Formula & Space group & Method & Mean atomic volume [Å³ per atom] & experimental value \\
\hline
Ti8Rh7Bi8 & F-43m & r2SCAN+rVV10 & 20.4 & - \\
MoPNSe$_3$ & No. 12 & r2SCAN+rVV10 & 19.7 & - \\
WIn$_3$O$_6$ & No. 2 & r²SCAN & 14.4 & - \\
BiK$_3$O$_4$ & No. 13 & r²SCAN & 17.3 & BiK3O4 (P-1): volume = 18.71 Å³/atom (diffraction) \\
Cu$_3$NiCo & No. 166 & r²SCAN & 11.1 & - \\
V$_2$TiHg$_6$S$_6$ & No. 148 & r²SCAN & 22.2 & - \\
CoFe$_4$B$_3$ & No. 63 & r²SCAN & 8.9 & - \\
dilanthanum trisulfide & No. 115 & r2SCAN+rVV10 & 26.0 & La2S3 (Pnma): volume = 25.78 Å³/atom (diffraction) \\
TiAu$_2$Cu$_2$O$_4$ & No. 2 & r2SCAN+U & 12.4 & - \\
HfAuBiTe$_4$ & No. 31 & r2SCAN+rVV10 & 31.6 & - \\
HPC-bismuth sesquioxide & - & r²SCAN & 15.2 & Bi2O3 (P-421c): volume = 16.91 Å³/atom (diffraction) \\
Si$_2$Se$_3$ & No. 2 & r2SCAN+rVV10 & 28.7 & - \\
Pt$_3$Ge$_5$ & No. 31 & r²SCAN & 18.1 & - \\
ScYSr$_3$As$_4$ & No. 62 & r²SCAN & 29.5 & - \\
ordered Hg$_{0.5}$Zn$_{0.5}$As$_2$ & No. 7 & r2SCAN+rVV10 & 24.8 & - \\
TaMg$_4$N$_4$ & No. 5 & r²SCAN & 11.8 & - \\
ZrCu$_2$O$_4$ & No. 166 & r²SCAN & 12.6 & - \\
HfFeNiO$_5$ & No. 55 & r2SCAN+U & 10.1 & - \\
Al$_2$AgLiTe$_4$ & No. 6 & r2SCAN+rVV10 & 28.9 & - \\
Mo$_2$SrO$_7$ & No. 2 & r²SCAN & 14.4 & - \\
Al$_3$Mo$_2$Sr$_3$ & No. 63 & r²SCAN & 29.9 & - \\
Ga$_3$BaSbO$_5$ & No. 2 & r²SCAN & 15.9 & - \\
Ga$_3$AgY$_4$ & No. 38 & r²SCAN & 24.1 & - \\
Sr$_2$ON$_2$ & No. 141 & HSE06 & 16.2 & - \\